DFT results

In2CaSiO6 in Cc, -3.6% isotropic strain within the (001) plane
functional: HSE06 hybrid DFT
calculated band gap: 3.96 eV

VNbCu2O6 in R3
functional: r2SCAN meta-GGA
calculated band gap: 0.80 eV

cadmium aluminate in P-42m
functional: r2SCAN meta-GGA
calculated band gap: 2.95 eV

CsRbMgCrH6 in P3m1, spins ferromagnetic
functional: HSE06 hybrid DFT
calculated band gap: 2.07 eV

Cs2Li2HfS4 in C222
functional: r2SCANh
calculated band gap: 4.12 eV

ordered LiTaSe0.5Te1.5 in P3m1, at 4 GPa
functional: r2SCAN50
calculated band gap: 2.66 eV

15R-silicon carbide in R3m, sheared by +2.25% between the [11-20] and [1-100] axes
functional: GFN1-xTB (tight binding)
calculated band gap: 2.20 eV
experiment: unstrained SiC (15R, R3m): band gap 2.99 eV (4.2 K)

TiBr2I2 in Cmmm, +1.8% shear strain between [001] and [100]
functional: SCAN
calculated band gap: 0.55 eV

AlNdSi2 in P-3m1
functional: GAM
calculated band gap: 0.00 eV

ordered InTeCl0.5Br0.5 in Cm
functional: HSE06+D3
calculated band gap: 2.18 eV

monoclinic strontium aluminate
functional: RS-DDH
calculated band gap: 7.51 eV
experiment: band gap 6.5 eV

CrFBr2 in Immm
functional: GW (G0W0 from HSE06)
calculated band gap: 3.77 eV

TaKO2 in P63/mmc
functional: r2SCAN meta-GGA
calculated band gap: 1.51 eV

monoclinic nickel tungstate, at 6 GPa
functional: DFT (PBEsol)
calculated band gap: 0.19 eV
experiment: NiWO4 (wolframite, P2/c) at ambient pressure: band gap 2.97 eV

CrHfF6 in I4/mmm
functional: DFT (PBEsol)
calculated band gap: 0.31 eV

InCu3SrSe4 in Ama2, constrained to the SrCu3InS4 lattice
functional: HSE06 hybrid DFT
calculated band gap: 1.86 eV

BiAuCs2 in Cmcm, +3% isotropic strain within the (001) plane
functional: DD-RSH-CAM
calculated band gap: 1.38 eV

WSi2 in Pnma, +1.6% biaxial strain in the (001) plane, other dimensions held
functional: HSE06 hybrid DFT
calculated band gap: 0.00 eV
experiment: WSi2 (hexagonal, P6222): band gap 0.4 eV (film, resistivity vs temperature)

Bi2ScSb in Cmc21
functional: r2SCAN meta-GGA
calculated band gap: 0.00 eV

AlLiC4N4 in P-43m
functional: WC
calculated band gap: 5.86 eV

Ag2PbGeO4 in I222
functional: DD-RSH-CAM
calculated band gap: 2.39 eV

cesium tin iodide in Cmcm
functional: r2SCAN meta-GGA
calculated band gap: 1.94 eV

Cr4CoNiB4 in Pmmm, +2% biaxial strain in the (100) plane, other dimensions held
functional: PBEsol+DMFT
calculated band gap: 0.00 eV

Hg3Sn3Se2Te4 in Cm
functional: HSE06 hybrid DFT
calculated band gap: 0.00 eV

LiNO3 in R-3c
functional: SCAN
calculated band gap: 3.52 eV

Pt2LaSbAs in P4/nmm
functional: HSE12s
calculated band gap: 0.00 eV

La4Mg4N4SO3 in Cm, +3% isotropic strain within the (001) plane
functional: PBEsol0
calculated band gap: 2.35 eV

RbK3I4 in Cmmm
functional: r2SCAN meta-GGA
calculated band gap: 4.52 eV

Ag3AuHg2O8 in P-1, +2% uniaxial strain along [100]
functional: BEEF-vdW
calculated band gap: 0.78 eV

ordered Ga0.5In0.5As in Pmc21
functional: evGW0@r2SCAN
calculated band gap: 0.76 eV
experiment: Ga0.5In0.5As (alloy, F-43m): band gap 0.75 eV

PdFe2Ti3 in P4/mmm, +2% isotropic strain within the (001) plane
functional: DFT (PBEsol)
calculated band gap: 0.00 eV

PtNiF2 in R-3m, +3.6% biaxial strain in the (0001) plane
functional: HSE06 hybrid DFT
calculated band gap: 0.00 eV